{"compound": "PtNiSr₃O₆", "space_group": "#167", "method": "r2SCAN meta-GGA", "largest atomic moment [μB]": 1.63, "magnetisation [T]": 0.00, "lead of parallel spins over the best other order [meV per magnetic atom]": -1}
{"compound": "CrCoO₃", "space_group": "#148", "method": "r²SCAN+U", "largest atomic moment [μB]": 2.36, "magnetisation [T]": 0.00, "lead of parallel spins over the best other order [meV per magnetic atom]": -49.4}
{"compound": "MnNiAc₂O₆", "space_group": "#148", "method": "B3LYP", "largest atomic moment [μB]": 2.68, "magnetisation [T]": 0.47, "lead of parallel spins over the best other order [meV per magnetic atom]": 30}
{"compound": "Ni₂CuLi₂O₅", "space_group": "#8", "method": "r2SCAN meta-GGA", "largest atomic moment [μB]": 1.44, "magnetisation [T]": 0.00}
{"compound": "PdMnO₄", "space_group": "#14", "method": "r²SCAN+U+rVV10", "largest atomic moment [μB]": 2.55, "magnetisation [T]": 0.00, "lead of parallel spins over the best other order [meV per magnetic atom]": -6}
{"compound": "ScCoSn", "space_group": "Cm", "method": "r2SCAN meta-GGA", "largest atomic moment [μB]": 1.34, "magnetisation [T]": 0.00, "size of the spin polarisation at Fermi level [%]": 0.0, "lead of parallel spins over the best other order [meV per magnetic atom]": -26}
{"compound": "Tm₃SiC", "space_group": "#63", "method": "r2SCAN meta-GGA", "remark": "4f moments left out", "largest atomic moment [μB]": 0.12, "magnetisation [T]": 0.13, "size of the spin polarisation at Fermi level [%]": 26}
{"compound": "PtUSi", "space_group": "#63", "method": "r2SCAN meta-GGA", "largest atomic moment [μB]": 2.25, "magnetisation [T]": 0.00, "size of the spin polarisation at Fermi level [%]": 0.0, "lead of parallel spins over the best other order [meV per magnetic atom]": -14, "experiment": "PtUSi (alloy, Imma): ordered moment = 1.3 μB (for U, 1.5 K, neutron powder diffraction)"}
{"compound": "CoKO₂", "space_group": "#46", "method": "r²SCAN+U", "largest atomic moment [μB]": 2.72, "magnetisation [T]": 0.00, "lead of parallel spins over the best other order [meV per magnetic atom]": -312}
{"compound": "MnF₂·2H₂O", "space_group": "#12", "method": "r²SCAN+rVV10", "largest atomic moment [μB]": 4.23, "magnetisation [T]": 0.00, "lead of parallel spins over the best other order [meV per magnetic atom]": -2}
{"compound": "Rb2MnPtF6", "space_group": "I4/mmm", "method": "r²SCAN+U", "largest atomic moment [μB]": 4.07, "magnetisation [T]": 0.00, "lead of parallel spins over the best other order [meV per magnetic atom]": -9}
{"compound": "CrAgTeO₆", "space_group": "#149", "method": "DFT (PBE)", "largest atomic moment [μB]": 1.04, "magnetisation [T]": 0.10, "size of the spin polarisation at Fermi level [%]": 97, "lead of parallel spins over the best other order [meV per magnetic atom]": 10}